According to r2SCAN, orthorhombic GaMnB (Cmmm, #65) has a volume of 10.8 Å³ per atom.
According to r2SCAN, CaGe2O5 (Pbam) has a volume of 10.9 Å³ per atom. When CaGe2O5 (P1) is measured, the volume is 11.28 Å³/atom (diffraction).
According to r2SCAN+SOC, tetragonal Ru4Nb4CN3 (I4mm, #107) has a volume of 12.0 Å³ per atom.
According to r2SCAN, tetragonal Zn4Pd3Mn (P4/mmm, #123) has a volume of 14.1 Å³ per atom.
At the MACE-MPA-0 (machine-learned potential) level, orthorhombic Al2CuCo2 (Fmmm, #69) (remark: doubtful: it relaxed to a cell whose proportions differ from the given one's by over 8%) shows a volume of 12.1 Å³ per atom.
At the PBEsol level, monoclinic Ni3PtFe3Co (Cm, #8) shows a volume of 11.4 Å³ per atom.
According to rVV10, monoclinic TaHf3S2Se6 (P2/m, #10) has a volume of 24.2 Å³ per atom.
According to r2SCAN, ZrTaC2 (Pmmn) has a volume of 12.0 Å³ per atom.